Computed values

Experimentally, unstrained ZnTe (F-43m) has a band gap of 2.26 eV.
Task: estimate the HSE06 result for zinc-blende ZnTe (sheared by +2.4% between the [110] and [001] axes).
Answer: theoretical band gap 2.07 eV

Task: estimate the DD-RSH-CAM result for C5H5Br2N (space group Pca21) (1.5 GPa).
Answer: theoretical band gap 4.96 eV

Q: What does LDA give for Fe3 Ga1 In2 (space group P4/mmm) (remark: doubtful: it relaxed to a cell whose proportions differ from the given one's by over 8%)?
A: The volume is 13.5 Å³/atom.

Q: What does HSE06 give for B20 RuGe (space group P213) (-0.75% uniaxial strain along [001]) (remark: doubtful)?
A: The onset of strong absorption (10 per μm) is 0.646 eV, the reflectance at 589 nm is 49.98 %, the refractive index at 589 nm is 4.797, the extinction coefficient at 589 nm is 2.181, the refractive index at 193 nm is 2.720 and the extinction coefficient at 193 nm is 2.683.

Task: estimate the r²SCAN result for Cu1 Ni2 Sn1 (space group Fm-3m) (-2% isotropic strain within the (111) plane).
Answer: density of states within about 0.2 eV of the Fermi level 0.502 states/eV per atom, mean Fermi velocity 6.581 10⁵ m/s, energy relative to the unstrained cell 10.81 meV/atom and mean in-plane stress, positive in tension -6.873 GPa

Experimentally, BaPbO3 (C2/m) has a volume of 15.47 Å³/atom (diffraction).
Task: estimate the HISS result for cubic BaPbO3.
Answer: volume 15.2 Å³/atom

Task: estimate the optPBE-vdW result for Cd3 S2 Te1 (space group P-3m1).
Answer: volume 23.7 Å³/atom

Task: estimate the PBEsol result for Hg2 Pb2 Se5 Sn1 (space group R3m).
Answer: formation energy -0.33 eV/atom